DFT results

Compound; Symmetry; System; Theory; Volume [Å³ per atom]; measured
NbZrPb2O6; P4mm, No. 99; -; DFT-PBEsol; 14.2; -
FePtNi2; P-3m1; -; DFT-r2SCAN; 12.4; -
GeSiN2O; Cc, No. 9; under uniaxial strain of +2% in the [010] direction; MACE-MPA-0+D3(BJ) (machine-learned potential); 13.1; -
GaIn2Tb; Fm-3m, No. 225; -; DFT-PBEsol; 23.6; -
chalcopyrite InAgSe2; -; -; MACE-MPA-0 (machine-learned potential); 29.1; volume 27.27 Å³/atom (diffraction)
Mn; P4132, No. 213; -; DFT-PBEsol; 10.5; Mn (I-43m): volume 12.20 Å³/atom (diffraction)
Al2TaNbN4O2; P1; -1.6% uniaxial strain along [100]; PET-OMat-S (machine-learned potential); 16.4; -
ZrPbO3; P4mm, No. 99; -; DFT-PBEsol; 14.4; ZrPbO3 (Pbam): volume 14.25 Å³/atom (300 K, diffraction)
NaInO; P4/mmm, No. 123; +1.2% isotropic strain within the (001) plane; DFT-PBEsol; 16.9; -
WLa2MgO6; R-3, No. 148; +2.4% isotropic strain within the (11-20) plane; DFT-r2SCAN; 12.8; -
alpha-MgCl2; -; -; r2SCAN+D3(BJ)-ATM; 22.3; volume 21.88 Å³/atom (diffraction)
Ta2NbN3; Cm; -2% biaxial strain in the (001) plane; SevenNet-0 (machine-learned potential); 10.8; -
AgAuNi2; C2/m, No. 12; non-spin-polarized; DFT-PBE; 14.5; -
ordered Ga0.5Al1.5BN3; P3m1, No. 156; -; DFT (LDA); 9.1; -
Cr3Nb2WN6; Cmmm; -; PET-OMat-S (machine-learned potential); 9.9; -
ordered Si0.5Ge0.5; I-4m2, No. 119; -; PW91; 22.1; -
Ni3Co3Fe2; P-4m2, No. 115; -; EAM (force field); 11.2; -
NiPtGeSi; Pm, No. 6; -; PET-MAD-S 1.6 (machine-learned potential); 14.2; -
B2NP; P-4m2, No. 115; -; DFT-r2SCAN; 8.7; -
ordered BaZr0.5Ti0.5O3; Amm2, No. 38; +1% isotropic strain within the (001) plane; DFT-PBE; 14.8; -
MoCr3O12; P4mm, No. 99; -; DFT-PBEsol; 13.8; -
ordered Ge0.125Si0.875; Cm, No. 8; P = 0.5 GPa; PET-MAD-S 1.6 (machine-learned potential); 20.3; -
HfLi5NAs2; P4/mmm, No. 123; -; DFT-r2SCAN; 14.9; -
Li3AgH8N4; I-4, No. 82; -3% isotropic strain within the (001) plane; AM05; 8.2; -